{"formula": "triclinic Cd6SeTe5", "sg": "P1", "case": "bromine substituting for selenium, substituted fraction x = 1/4", "xc": "hybrid DFT (HSE06)", "remark": "doubtful: it includes the strain energy of another functional's geometry", "energy of substitution [eV]": 0.99}
{"formula": "cubic Tl3Eu", "sg": "Pm-3m", "xc": "DFT (r2SCAN)", "volume [Å^3/atom]": 28.4, "experiment": "volume 26.26 Å³/atom (diffraction)"}
{"formula": "orthorhombic Pt2Nb", "sg": "Immm", "case": "sodium substituting for niobium, substituted fraction x = 1/9", "xc": "PET-MAD-S 1.6 (machine-learned potential)", "energy of substitution [eV]": 2.50}
{"formula": "trigonal TiTa2Ba3O9", "sg": "P-3m1", "xc": "DFT (r2SCAN)", "formation energy per atom [eV atom⁻¹]": -3.31}
{"formula": "Y6MnAs2", "sg": "P31m", "case": "Ga substituting for As, 1 in 6", "xc": "MACE-MPA-0 (machine-learned potential)", "energy of substitution [eV]": 1.63}
{"formula": "AuTa4", "case": "(001)-oriented slab, t_film ≈ 11 Å, surface ∥ parent {110}_cubic, outermost Ta → Mo", "xc": "DFT (PBEsol)", "work function Φ [eV]": 4.50}
{"formula": "tetragonal Ir2TaZr", "sg": "P4/mmm", "case": "(110) surface, 4.2 Å thick film", "xc": "DFT (PBEsol)", "work function Φ [eV]": 4.15}
{"formula": "hexagonal Bi3Au2", "sg": "P63/mmc", "case": "neutral hydrogen interstitial, periodic cell with 30 atoms", "xc": "hybrid DFT (HSE06)", "density of states within about 0.4 eV of the Fermi energy [states/eV per atom]": 0.319}
{"formula": "tetragonal ordered KNaS0.5Se0.5", "sg": "P4mm", "case": "neutral selenium vacancy defect, periodic cell with 48 atoms", "xc": "hybrid DFT (HSE06)", "remark": "doubtful", "calculated largest spacing between adjacent energy levels near the Fermi level [eV]": 2.146, "calculated energy gap between occupied and unoccupied states [eV]": 1.345}
{"formula": "hexagonal SnInCu6", "sg": "P-6m2", "case": "(11-20) surface, 13.6 Å thick film", "xc": "r²SCAN+D3(BJ)", "density of states within about 0.2 eV of the Fermi energy [states/eV per atom]": 0.334}
{"formula": "Au4Fe", "case": "(101)-oriented slab, t_film ≈ 8 Å, surface ∥ parent {551}_cubic, outermost Au → Cu", "xc": "hybrid DFT (HSE06)", "calculated bandgap energy [eV]": 0.00}
{"formula": "orthorhombic CuMn2V6Ti6", "sg": "Fmmm", "xc": "hybrid DFT (HSE06)", "remark": "doubtful: it includes the strain energy of another functional's geometry", "formation energy per atom [eV atom⁻¹]": 0.14}
{"formula": "β-TaNO", "sg": "P21/c", "case": "(110) surface, 10.5 Å thick film", "xc": "DFT-LDA", "calculated E_g (direct) [eV]": 1.736, "experiment": "bulk TaNO (P21/c): smallest direct gap 2.67 eV (powder, optical)"}
{"formula": "cubic SnPtHf6", "sg": "Pm-3", "case": "silver substituting for platinum, substituted fraction x = 1/4", "xc": "DFT (PBEsol)", "energy of substitution [eV]": 2.03}
{"formula": "PtPd2Al", "sg": "Fmmm", "case": "neutral Al-on-Pd antisite (12-fold site), 32-atom cell", "xc": "DFT (r2SCAN)", "density of states within about 0.4 eV of the Fermi energy [states/eV per atom]": 0.433}
{"formula": "trigonal TlBeSbCl6", "sg": "P3", "case": "two-dimensional (2D) nanosheet, thickness of 2 layers", "xc": "rVV10", "remark": "doubtful", "ionization potential (IP) [eV]": 4.36}
{"formula": "chalcopyrite AlAgSe2", "case": "lead substituting for aluminum, substituted fraction x = 1/10", "xc": "BLYP", "remark": "doubtful: it includes the strain energy of another functional's geometry", "energy of substitution [eV]": 2.23}
{"formula": "orthorhombic Rh5Sr2Sb4", "sg": "Fmmm", "case": "tin substituting for antimony, substituted fraction x = 1/12", "xc": "SevenNet-0 (machine-learned potential)", "energy of substitution [eV]": -0.08}
{"formula": "tetragonal Al4CoMn3", "sg": "P4/mmm", "case": "germanium substituting for aluminum (12-fold site), substituted fraction x = 1/16", "xc": "LDA (VWN)", "density of states within about 0.4 eV of the Fermi energy [states/eV per atom]": 0.573, "spin polarization near the Fermi level [%]": -29.47, "total spin moment m_s of the cell [Bohr magnetons]": 27.62, "maximum local spin moment [Bohr magnetons]": 2.322}
{"formula": "Ruddlesden-Popper SnBa2O4", "case": "lithium substituting for tin, substituted fraction x = 1/5", "xc": "DFT (r2SCAN)", "unit-cell parameter a [Å]": 4.152, "c lattice constant [Å]": 13.35, "average distance from the dopant site to its 6 nearest neighbors [Å]": 2.165, "atomic volume change ΔΩ/Ω_0 [%]": -0.019}
{"formula": "cubic FeNaFr2Cl6", "sg": "Fm-3m", "case": "neutral chlorine vacancy defect, 30 atoms per supercell, pure elements as reference", "xc": "r²SCAN+rVV10", "remark": "doubtful: it includes the strain energy of another functional's geometry", "defect formation enthalpy ΔH_f [eV]": 1.98}
{"formula": "rhombohedral Sc2SbTe", "sg": "R-3m", "case": "(11-20) surface, 6.2 Å thick film", "xc": "HISS", "remark": "doubtful: it includes the strain energy of another functional's geometry", "specific surface energy [J/m²]": 0.94}
{"formula": "WZnAl2", "sg": "I-4m2", "xc": "hybrid DFT (HSE06)", "density of states within about 0.4 eV of the Fermi energy [states/eV per atom]": 0.121}
{"formula": "monoclinic AgP3O8", "sg": "C2/m", "case": "platinum substituting for silver, substituted fraction x = 1/4", "xc": "DFT (PBEsol)", "remark": "doubtful: two programs disagree under PBEsol", "maximum local spin moment [Bohr magnetons]": 0.509}
{"formula": "orthorhombic AlNiScO4", "sg": "Imma", "xc": "DD-PBE0", "remark": "not the ground state", "calculated largest spacing between adjacent energy levels near the Fermi level [eV]": 4.517, "calculated energy gap between occupied and unoccupied states [eV]": 4.517, "maximum local spin moment [Bohr magnetons]": 1.706}
{"formula": "Hg2CuTi-type CoMn2Ge", "case": "(110) surface, 6.0 Å thick film", "xc": "DFT (r2SCAN)", "density of states within about 0.2 eV of the Fermi energy [states/eV per atom]": 0.539, "maximum local spin moment [Bohr magnetons]": 3.743}
{"formula": "orthorhombic Zr2Ni2Ge3", "sg": "Cmcm", "xc": "DFT (r2SCAN)", "density of states within about 0.4 eV of the Fermi energy [states/eV per atom]": 0.446}
{"formula": "tetragonal BaLi2SiTe4", "sg": "I-42m", "case": "chlorine substituting for tellurium, substituted fraction x = 1/16", "xc": "DFT (r2SCAN)", "unit-cell parameter a [Å]": 7.549, "c lattice constant [Å]": 8.882, "average distance from the dopant site to its 3 nearest neighbors [Å]": 2.727, "atomic volume change ΔΩ/Ω_0 [%]": -0.826}
{"formula": "tetragonal MnCs2F5", "sg": "P4/mmm", "case": "cobalt substituting for manganese, substituted fraction x = 1/4", "xc": "r²SCAN+rVV10", "remark": "not the ground state; doubtful: the moment doesn't fit the electron count, so bands are partly filled on this k-mesh", "total spin moment m_s of the cell [Bohr magnetons]": 14.73, "maximum local spin moment [Bohr magnetons]": 3.319}
{"formula": "monoclinic NbVO4", "sg": "C2/c", "case": "(010) surface, 10.0 Å thick film", "xc": "hybrid DFT (HSE06)", "mean NN distance [Å]": 1.895, "distance between the top and bottom atomic planes of the slab [Å]": 9.770, "shortest interatomic contact [Å]": 1.834}
{"formula": "Nb4C5", "sg": "I4/m", "xc": "DFT (PBEsol)", "formation energy per atom [eV atom⁻¹]": -0.07}
{"formula": "orthorhombic CuCo5Pt2", "sg": "Cmmm", "xc": "DFT (PBEsol)", "formation energy per atom [eV atom⁻¹]": 0.00}